Calculated properties

Calculations on In3TiSn2O6 in No. 15 with vdW-DF2 yield a net moment of 0.04 μB per atom.
With PBEsol, we obtain for AgCuAl4 in No. 12 a bulk modulus of 101 GPa.
Calculations on BaIrPtO6 in P312 with LDA yield a density of states within about 0.2 eV of the Fermi level of 0.611 states/eV per atom, a spin polarisation near the Fermi level of -5.74 % and a largest spin moment on one atom of 0.754 μB.
With MS1, we obtain for AgCuAl2S4 in No. 121 ((001) in-plane biaxial strain of +1%) a mean electron mass of 0.25 electron masses.
Calculations on Au3Mg in No. 139 with AM05 yield a density of states within about 0.2 eV of the Fermi level of 0.298 states/eV per atom and a mean Fermi velocity of 11.49 10⁵ m/s.
Calculations on Ti3Ru2Pt in No. 123 with r2SCAN yield a volume of 14.9 Å³ per atom.
Calculations on MgCd2SeTe2 in No. 71 with LDA yield a density of states within about 0.2 eV of the Fermi level of 0.313 states/eV per atom.
With r2SCAN+rVV10, we obtain for VSn2PtS8 in P-3m1 (spins alternating (10-10) planes) a density of states within about 0.4 eV of the Fermi level of 0.293 states/eV per atom, a largest spin moment on one atom of 1.163 μB and an energy relative to the ferromagnetic start of 61.87 meV per V atom.
Calculations on MnP-type NiSi in Pnma with MACE-MPA-0 (machine-learned potential) yield a volume of 12.1 Å³ per atom. As measured, NiSi (Pnma) has a volume of 12.10 Å³/atom (diffraction).
Calculations on MnGe4 in No. 69 with r2SCAN yield an energy of formation of 0.14 eV per atom.
With LDA, we obtain for In3GaAs2Sb2 in No. 42 ((001) in-plane biaxial strain of +0.75%) an energy relative to the unstrained cell of 0.786 meV/atom and a mean in-plane stress, positive in tension of 0.560 GPa.
With optB88-vdW, we obtain for vacancy-ordered double perovskite Cs2PtI6 ((111) in-plane biaxial strain of +0.75%) an energy relative to the unstrained cell of 0.581 meV/atom and a mean in-plane stress, positive in tension of 0.309 GPa.
Calculations on PtCu5 in No. 12 with optPBE-vdW yield an energy of formation of -0.07 eV per atom.
With r2SCAN+D3(BJ), we obtain for Bi6Se4S2Te3 in No. 8 a calculated band gap of 1.18 eV.
With vdW-DF3-opt2, we obtain for ScAl2P6 in P6/mmm a density of states within about 0.2 eV of the Fermi level of 0.352 states/eV per atom.
With r2SCAN+rVV10, we obtain for Ni2BrCl3 in No. 2 (P-1 chemical order, 50% hetero-pairs) a density of 4.012 g/cm³, a mean distance to the nearest neighbour of 2.211 Å, a lattice constant a of 6.633 Å, a lattice constant b of 6.725 Å and a lattice constant c of 7.107 Å.